Formula & Symmetry & Method & Result & experiment \\
\hline
BaSe & Cmcm & r²SCAN+rVV10, harmonic & lowest Γ-point optical phonon frequency (r2SCAN, negative if imaginary) -17 cm^-1; ω$_{max}$(Γ) (r2SCAN, no LO-TO splitting) 148 cm^-1; ω$_{min}$ at cell-doubling q-points (r2SCAN, negative if imaginary) -17 cm^-1; most negative vibrational frequency with the r2SCAN meta-GGA (0 if all frequencies are real) -17 cm^-1; highest r2SCAN phonon frequency 183 cm^-1 & BaSe (Fm-3m): highest zone-centre phonon 100 cm⁻¹ (infrared reflection TO mode) \\
Sr$_{9}$Ga$_{20}$O$_{34}$Cl$_{10}$ & P$\bar{3}$ & r²SCAN, harmonic & lowest Γ-point optical phonon frequency (r2SCAN, negative if imaginary) 18 cm^-1; ω$_{max}$(Γ) (r2SCAN, no LO-TO splitting) 911 cm^-1; ω$_{min}$ at cell-doubling q-points (r2SCAN, negative if imaginary) -19 cm^-1; most negative vibrational frequency with the r2SCAN meta-GGA (0 if all frequencies are real) -19 cm^-1; highest r2SCAN phonon frequency 911 cm^-1 & - \\
Y$_{4}$Rh$_{7}$Ge$_{6}$ & Im$\bar{3}$m & r²SCAN, harmonic & lowest Γ-point optical phonon frequency (r2SCAN, negative if imaginary) 74 cm^-1; ω$_{max}$(Γ) (r2SCAN, no LO-TO splitting) 257 cm^-1; ω$_{min}$ at cell-doubling q-points (r2SCAN, negative if imaginary) 68 cm^-1; most negative vibrational frequency with the r2SCAN meta-GGA (0 if all frequencies are real) 0 cm^-1; highest r2SCAN phonon frequency 257 cm^-1; phonon DOS centroid (r2SCAN) 164 cm^-1 & - \\
molybdenum dinitride (MoN$_{2}$) & P$\bar{6}$m2 & r²SCAN, harmonic & lowest Γ-point optical phonon frequency (r2SCAN, negative if imaginary) 573 cm^-1; ω$_{max}$(Γ) (r2SCAN, no LO-TO splitting) 1084 cm^-1; ω$_{min}$ at cell-doubling q-points (r2SCAN, negative if imaginary) 158 cm^-1; most negative vibrational frequency with the r2SCAN meta-GGA (0 if all frequencies are real) 0 cm^-1; highest r2SCAN phonon frequency 1084 cm^-1; phonon DOS centroid (r2SCAN) 543 cm^-1 & - \\
defect chalcopyrite zinc thiogallate & - & r²SCAN, harmonic & lowest Γ-point optical phonon frequency (r2SCAN, negative if imaginary) 110 cm^-1; ω$_{max}$(Γ) (r2SCAN, no LO-TO splitting) 366 cm^-1; ω$_{min}$ at cell-doubling q-points (r2SCAN, negative if imaginary) 63 cm^-1; most negative vibrational frequency with the r2SCAN meta-GGA (0 if all frequencies are real) 0 cm^-1; highest r2SCAN phonon frequency 396 cm^-1; phonon DOS centroid (r2SCAN) 228 cm^-1 & - \\
RbNbO3 & Cc & r²SCAN, harmonic & lowest Γ-point optical phonon frequency (r2SCAN, negative if imaginary) 29 cm^-1; ω$_{max}$(Γ) (r2SCAN, no LO-TO splitting) 842 cm^-1; ω$_{min}$ at cell-doubling q-points (r2SCAN, negative if imaginary) 27 cm^-1; most negative vibrational frequency with the r2SCAN meta-GGA (0 if all frequencies are real) 0 cm^-1; highest r2SCAN phonon frequency 853 cm^-1; phonon DOS centroid (r2SCAN) 316 cm^-1 & - \\
potassium aurate (KAuO$_{2}$) & Pmmm & r²SCAN, harmonic & lowest Γ-point optical phonon frequency (r2SCAN, negative if imaginary) 89 cm^-1; ω$_{max}$(Γ) (r2SCAN, no LO-TO splitting) 582 cm^-1; ω$_{min}$ at cell-doubling q-points (r2SCAN, negative if imaginary) 28 cm^-1; most negative vibrational frequency with the r2SCAN meta-GGA (0 if all frequencies are real) 0 cm^-1; highest r2SCAN phonon frequency 676 cm^-1; phonon DOS centroid (r2SCAN) 287 cm^-1 & - \\
AgCuSb$_{2}$Te$_{2}$S$_{2}$ & Cmc2$_{1}$ & r²SCAN+rVV10, harmonic & lowest Γ-point optical phonon frequency (r2SCAN, negative if imaginary) 25 cm^-1; ω$_{max}$(Γ) (r2SCAN, no LO-TO splitting) 321 cm^-1; ω$_{min}$ at cell-doubling q-points (r2SCAN, negative if imaginary) 12 cm^-1; most negative vibrational frequency with the r2SCAN meta-GGA (0 if all frequencies are real) 0 cm^-1; highest r2SCAN phonon frequency 333 cm^-1; phonon DOS centroid (r2SCAN) 130 cm^-1 & - \\
titanium nitride (TiN) & - & r²SCAN, harmonic & lowest Γ-point optical phonon frequency (r2SCAN, negative if imaginary) 522 cm^-1; ω$_{max}$(Γ) (r2SCAN, no LO-TO splitting) 522 cm^-1; ω$_{min}$ at cell-doubling q-points (r2SCAN, negative if imaginary) 187 cm^-1; most negative vibrational frequency with the r2SCAN meta-GGA (0 if all frequencies are real) 0 cm^-1; highest r2SCAN phonon frequency 601 cm^-1; phonon DOS centroid (r2SCAN) 393 cm^-1 & - \\
Cs$_{5}$BiH$_{2}$ & Cmmm & r²SCAN+rVV10, harmonic & lowest Γ-point optical phonon frequency (r2SCAN, negative if imaginary) 24 cm^-1; ω$_{max}$(Γ) (r2SCAN, no LO-TO splitting) 657 cm^-1; ω$_{min}$ at cell-doubling q-points (r2SCAN, negative if imaginary) -6 cm^-1; highest r2SCAN phonon frequency 706 cm^-1 & - \\
LiNbO3-type magnesium metagermanate & - & r²SCAN, harmonic & lowest Γ-point optical phonon frequency (r2SCAN, negative if imaginary) 243 cm^-1; ω$_{max}$(Γ) (r2SCAN, no LO-TO splitting) 752 cm^-1; ω$_{min}$ at cell-doubling q-points (r2SCAN, negative if imaginary) 155 cm^-1; most negative vibrational frequency with the r2SCAN meta-GGA (0 if all frequencies are real) 0 cm^-1; highest r2SCAN phonon frequency 777 cm^-1; phonon DOS centroid (r2SCAN) 421 cm^-1 & MgGeO3 (R-3): highest zone-centre phonon 722 cm⁻¹ (powder, Raman and infrared spectroscopy) \\
Ti$_{6}$MnGe & F4$_{1}$32 & r²SCAN, harmonic & lowest Γ-point optical phonon frequency (r2SCAN, negative if imaginary) 115 cm^-1; ω$_{max}$(Γ) (r2SCAN, no LO-TO splitting) 277 cm^-1; ω$_{min}$ at cell-doubling q-points (r2SCAN, negative if imaginary) 76 cm^-1; most negative vibrational frequency with the r2SCAN meta-GGA (0 if all frequencies are real) 0 cm^-1; highest r2SCAN phonon frequency 280 cm^-1; phonon DOS centroid (r2SCAN) 178 cm^-1 & - \\
tin disulfide (SnS$_{2}$) & P6$_{3}$/mmc & r²SCAN+rVV10, harmonic & lowest Γ-point optical phonon frequency (r2SCAN, negative if imaginary) -116 cm^-1; ω$_{max}$(Γ) (r2SCAN, no LO-TO splitting) 371 cm^-1; ω$_{min}$ at cell-doubling q-points (r2SCAN, negative if imaginary) -103 cm^-1; most negative vibrational frequency with the r2SCAN meta-GGA (0 if all frequencies are real) -116 cm^-1; highest r2SCAN phonon frequency 371 cm^-1 & SnS2 (P-3m1): highest zone-centre phonon 339 cm⁻¹ (single crystal, room-temperature far-infrared reflectivity) \\
zinc thioaluminate (ZnAl$_{2}$S$_{4}$) & P2$_{1}$ & r²SCAN, harmonic & lowest Γ-point optical phonon frequency (r2SCAN, negative if imaginary) 38 cm^-1; ω$_{max}$(Γ) (r2SCAN, no LO-TO splitting) 532 cm^-1; ω$_{min}$ at cell-doubling q-points (r2SCAN, negative if imaginary) 23 cm^-1; most negative vibrational frequency with the r2SCAN meta-GGA (0 if all frequencies are real) 0 cm^-1; highest r2SCAN phonon frequency 544 cm^-1; phonon DOS centroid (r2SCAN) 257 cm^-1 & - \\
Ca$_{2}$Al$_{5}$F$_{19}$ & C2/m & r²SCAN, harmonic & lowest Γ-point optical phonon frequency (r2SCAN, negative if imaginary) 12 cm^-1; ω$_{max}$(Γ) (r2SCAN, no LO-TO splitting) 775 cm^-1; ω$_{min}$ at cell-doubling q-points (r2SCAN, negative if imaginary) 12 cm^-1; most negative vibrational frequency with the r2SCAN meta-GGA (0 if all frequencies are real) 0 cm^-1; highest r2SCAN phonon frequency 787 cm^-1; phonon DOS centroid (r2SCAN) 355 cm^-1 & - \\
Cs$_{2}$Ca$_{5}$ClF$_{11}$ & Cmmm & r²SCAN, harmonic & lowest Γ-point optical phonon frequency (r2SCAN, negative if imaginary) 18 cm^-1; ω$_{max}$(Γ) (r2SCAN, no LO-TO splitting) 455 cm^-1; ω$_{min}$ at cell-doubling q-points (r2SCAN, negative if imaginary) 10 cm^-1; most negative vibrational frequency with the r2SCAN meta-GGA (0 if all frequencies are real) 0 cm^-1; highest r2SCAN phonon frequency 461 cm^-1; phonon DOS centroid (r2SCAN) 221 cm^-1 & - \\
berlinite (aluminum phosphate) & - & r²SCAN, harmonic & lowest Γ-point optical phonon frequency (r2SCAN, negative if imaginary) 50 cm^-1; ω$_{max}$(Γ) (r2SCAN, no LO-TO splitting) 1229 cm^-1; ω$_{min}$ at cell-doubling q-points (r2SCAN, negative if imaginary) 43 cm^-1; most negative vibrational frequency with the r2SCAN meta-GGA (0 if all frequencies are real) 0 cm^-1; highest r2SCAN phonon frequency 1245 cm^-1; phonon DOS centroid (r2SCAN) 551 cm^-1 & - \\
zinc orthotellurate (Zn$_{3}$TeO$_{6}$) & R3 & r²SCAN, harmonic & lowest Γ-point optical phonon frequency (r2SCAN, negative if imaginary) 101 cm^-1; ω$_{max}$(Γ) (r2SCAN, no LO-TO splitting) 697 cm^-1; ω$_{min}$ at cell-doubling q-points (r2SCAN, negative if imaginary) 70 cm^-1; most negative vibrational frequency with the r2SCAN meta-GGA (0 if all frequencies are real) 0 cm^-1; highest r2SCAN phonon frequency 720 cm^-1; phonon DOS centroid (r2SCAN) 348 cm^-1 & - \\
zircon dysprosium vanadate & - & r²SCAN, harmonic & lowest Γ-point optical phonon frequency (r2SCAN, negative if imaginary) 92 cm^-1; ω$_{max}$(Γ) (r2SCAN, no LO-TO splitting) 918 cm^-1; ω$_{min}$ at cell-doubling q-points (r2SCAN, negative if imaginary) 51 cm^-1; most negative vibrational frequency with the r2SCAN meta-GGA (0 if all frequencies are real) 0 cm^-1; highest r2SCAN phonon frequency 974 cm^-1; phonon DOS centroid (r2SCAN) 386 cm^-1 & highest zone-centre phonon 889 cm⁻¹ (Raman) \\
indium vanadate (InVO$_{4}$) & I4$_{1}$/a & r²SCAN, harmonic & lowest Γ-point optical phonon frequency (r2SCAN, negative if imaginary) 131 cm^-1; ω$_{max}$(Γ) (r2SCAN, no LO-TO splitting) 833 cm^-1; ω$_{min}$ at cell-doubling q-points (r2SCAN, negative if imaginary) 58 cm^-1; most negative vibrational frequency with the r2SCAN meta-GGA (0 if all frequencies are real) 0 cm^-1; highest r2SCAN phonon frequency 902 cm^-1; phonon DOS centroid (r2SCAN) 380 cm^-1 & InVO4 (Cmcm): highest zone-centre phonon 918 cm⁻¹ (Raman) \\
TaMn & Pm-3m & r²SCAN, harmonic & lowest Γ-point optical phonon frequency (r2SCAN, negative if imaginary) 234 cm^-1; ω$_{max}$(Γ) (r2SCAN, no LO-TO splitting) 234 cm^-1; ω$_{min}$ at cell-doubling q-points (r2SCAN, negative if imaginary) 103 cm^-1; most negative vibrational frequency with the r2SCAN meta-GGA (0 if all frequencies are real) 0 cm^-1; highest r2SCAN phonon frequency 314 cm^-1; phonon DOS centroid (r2SCAN) 208 cm^-1 & - \\
phosphorus pentoxide (P$_{2}$O$_{5}$) & C2 & r²SCAN+rVV10, harmonic & lowest Γ-point optical phonon frequency (r2SCAN, negative if imaginary) 157 cm^-1; ω$_{max}$(Γ) (r2SCAN, no LO-TO splitting) 1399 cm^-1; ω$_{min}$ at cell-doubling q-points (r2SCAN, negative if imaginary) 47 cm^-1; most negative vibrational frequency with the r2SCAN meta-GGA (0 if all frequencies are real) 0 cm^-1; highest r2SCAN phonon frequency 1439 cm^-1; phonon DOS centroid (r2SCAN) 568 cm^-1 & - \\
ScGa & Cmcm & r²SCAN, harmonic & lowest Γ-point optical phonon frequency (r2SCAN, negative if imaginary) 111 cm^-1; ω$_{max}$(Γ) (r2SCAN, no LO-TO splitting) 241 cm^-1; ω$_{min}$ at cell-doubling q-points (r2SCAN, negative if imaginary) 67 cm^-1; most negative vibrational frequency with the r2SCAN meta-GGA (0 if all frequencies are real) 0 cm^-1; highest r2SCAN phonon frequency 246 cm^-1; phonon DOS centroid (r2SCAN) 167 cm^-1 & - \\
La3MoAs5 & P63/mcm & r²SCAN+rVV10, harmonic & lowest Γ-point optical phonon frequency (r2SCAN, negative if imaginary) -70 cm^-1; ω$_{max}$(Γ) (r2SCAN, no LO-TO splitting) 201 cm^-1; ω$_{min}$ at cell-doubling q-points (r2SCAN, negative if imaginary) -48 cm^-1; most negative vibrational frequency with the r2SCAN meta-GGA (0 if all frequencies are real) -70 cm^-1; highest r2SCAN phonon frequency 205 cm^-1 & - \\
K$_{2}$Cd$_{4}$MnO$_{4}$(ClO$_{4}$)(OH)$_{8}$ & P1 & r²SCAN, harmonic & lowest Γ-point optical phonon frequency (r2SCAN, negative if imaginary) 31 cm^-1; ω$_{max}$(Γ) (r2SCAN, no LO-TO splitting) 3805 cm^-1; ω$_{min}$ at cell-doubling q-points (r2SCAN, negative if imaginary) 16 cm^-1; most negative vibrational frequency with the r2SCAN meta-GGA (0 if all frequencies are real) 0 cm^-1; highest r2SCAN phonon frequency 3806 cm^-1; phonon DOS centroid (r2SCAN) 661 cm^-1 & - \\
MgB$_{2}$C$_{6}$ & P2$_{1}$/c & r²SCAN, harmonic & lowest Γ-point optical phonon frequency (r2SCAN, negative if imaginary) 79 cm^-1; ω$_{max}$(Γ) (r2SCAN, no LO-TO splitting) 1415 cm^-1; ω$_{min}$ at cell-doubling q-points (r2SCAN, negative if imaginary) 51 cm^-1; most negative vibrational frequency with the r2SCAN meta-GGA (0 if all frequencies are real) 0 cm^-1; highest r2SCAN phonon frequency 1471 cm^-1; phonon DOS centroid (r2SCAN) 780 cm^-1 & - \\
cubic zirconium oxysulfide & - & r²SCAN, harmonic & lowest Γ-point optical phonon frequency (r2SCAN, negative if imaginary) 142 cm^-1; ω$_{max}$(Γ) (r2SCAN, no LO-TO splitting) 579 cm^-1; ω$_{min}$ at cell-doubling q-points (r2SCAN, negative if imaginary) 90 cm^-1; most negative vibrational frequency with the r2SCAN meta-GGA (0 if all frequencies are real) 0 cm^-1; highest r2SCAN phonon frequency 626 cm^-1; phonon DOS centroid (r2SCAN) 302 cm^-1 & - \\